We ran HSE06+D3(BJ) on 3R-molybdenum disulfide (R3m) (P = 4 GPa) and found that its cell volume per atom is 16 Å³ per atom. As measured, MoS2 (R3m) at ambient pressure has a volume of 17.61 Å³/atom (diffraction).
We ran rVV10 on WAg2Te4 (I-42m) and found that its cell volume per atom is 32 Å³ per atom.
We ran hybrid DFT (HSE06) on Nb3Ta4 (P6/mmm) and found that its cell volume per atom is 18 Å³ per atom.
We ran DFT (r2SCAN) on MgO2 (Pa-3) (-3% biaxial strain in the (001) plane) and found that its cell volume per atom is 9 Å³ per atom.
We ran mBEEF on V5Ge (Cmmm) (P = 10 GPa) and found that its cell volume per atom is 13 Å³ per atom.
When orthorhombic MgSiN2 (Pna21) (+2.25% biaxial strain in the (100) plane) is calculated with PET-OMAD-S (machine-learned potential), the cell volume per atom is 11 Å³ per atom.
We ran hybrid DFT (HSE06) on LiAu2SbS4 (I-4) and found that its cell volume per atom is 23 Å³ per atom.
When LiHS (Ama2) is calculated with r2SCAN+D4, the cell volume per atom is 15 Å³ per atom. In experiments on it, the volume is 15.90 Å³/atom (diffraction).
We ran r2SCAN+rVV10 on BeHgMgS3 (Imm2) (-1.5% biaxial strain parallel to (001)) and found that its cell volume per atom is 20 Å³ per atom.
When Pb2Sb2O4BrCl (Amm2) (uniaxially strained by +0.8% along [001]) is calculated with DFT-PBEsol, the cell volume per atom is 19 Å³ per atom.
We ran rev-vdW-DF2 on ordered MoGe0.5Si1.5 (Amm2) and found that its cell volume per atom is 14 Å³ per atom.
When Nb2Ta3VC3 (P3m1) is calculated with PET-OMat-S (machine-learned potential), the cell volume per atom is 14 Å³ per atom.
We ran SevenNet-0 (machine-learned potential) on Pd4Ca2SiGeP2 (Amm2) and found that its cell volume per atom is 18 Å³ per atom.
When Au2IrZn3 (P4/mmm) is calculated with MACE-MPA-0 (machine-learned potential), the cell volume per atom is 15 Å³ per atom.
When CaZrGeO5 (C2/c) is calculated with DFT (r2SCAN), the cell volume per atom is 13 Å³ per atom.
We ran DFT (r2SCAN) on Bi2S2Te (I4/mmm) and found that its cell volume per atom is 28 Å³ per atom.
We ran DFT-PBEsol on BiZrHf (I4/mmm) and found that its cell volume per atom is 23 Å³ per atom.
When Ir2PtCuAl2 (C2) is calculated with AM05, the cell volume per atom is 14 Å³ per atom.
When Hg2Ca3P4 (C2/m) is calculated with DFT-PBEsol, the cell volume per atom is 21 Å³ per atom.
We ran DFT (r2SCAN) on ordered Mg0.25Zn0.75O (P-43m) (P = 2 GPa) and found that its cell volume per atom is 12 Å³ per atom.
When Th2HfO3I6 (Cm) is calculated with MACE-MPA-0+D3(BJ) (machine-learned potential), the cell volume per atom is 27 Å³ per atom.
When Hg4BeS3Te2 (R3m) is calculated with DFT (r2SCAN), the cell volume per atom is 27 Å³ per atom.
When CsHf2N3 (P-3m1) is calculated with mBEEF, the cell volume per atom is 15 Å³ per atom.
We ran DFT (r2SCAN) on AgGe2P3 (Cm) and found that its cell volume per atom is 21 Å³ per atom.